1. Mn4FePtNi4 (space group P4/m), (110) surface, 4.7 Å film: r2SCAN meta-GGA computed VBM–CBM gap 0.0 eV
2. RbGaPH(11-20) surface (space group P3m1), 5.9 Å thick film: HSE06 hybrid DFT computed VBM–CBM gap 2.0 eV
3. Zr5Zn4Ga (space group P4/mmm): HSE06 hybrid DFT computed VBM–CBM gap 0.0 eV
4. VTlF2(11-20) surface (space group R-3m), 9.8 Å thick film: HSE06 hybrid DFT computed VBM–CBM gap 0.0 eV
5. InGa3Al2N6 (space group P31m): HSE06 hybrid DFT computed VBM–CBM gap 3.4 eV
6. Hf2Pt2AlSb (space group I-42d): HISS+SOC computed VBM–CBM gap 1.3 eV
7. TiMnPtAl(110) surface (space group F-43m), 8.5 Å thick film: DFT (PBEsol) (remark: doubtful) computed VBM–CBM gap 0.0 eV
8. Zr4WZn3 (space group P4/mmm), (110) surface, 7.1 Å film: HSEsol computed VBM–CBM gap 0.0 eV
9. Fr2ThI6 (space group P-3m1): TASK computed VBM–CBM gap 4.0 eV
10. Bi2SSeI2 (space group Pm): HSE06+D3 computed VBM–CBM gap 2.0 eV
11. AgTlS(010) surface (space group Pnma), 4.3 Å thick film: HSE06 hybrid DFT computed VBM–CBM gap 2.5 eV
12. YCo2AlC(100) surface (space group Cmcm), 3.8 Å thick film: HSE12s computed VBM–CBM gap 0.0 eV
13. Cu3Sn (space group P63/mmc): HISS computed VBM–CBM gap 0.0 eV; vs measured: Cu3Sn (Cmcm): band gap = 0 eV (metallic, no gap)
14. ordered K0.4Li0.6Br(010) surface (space group C2/m), 8.4 Å thick film: r2SCAN meta-GGA computed VBM–CBM gap 5.0 eV
15. Mg4IrPtAl2 (space group P-6m2), (11-20) surface, 6.5 Å film: HSE06 hybrid DFT computed VBM–CBM gap 0.0 eV
16. Ba2Ag2AsSb(11-20) surface (space group P-6m2), 9.4 Å thick film: DFT (PBEsol) computed VBM–CBM gap 0.6 eV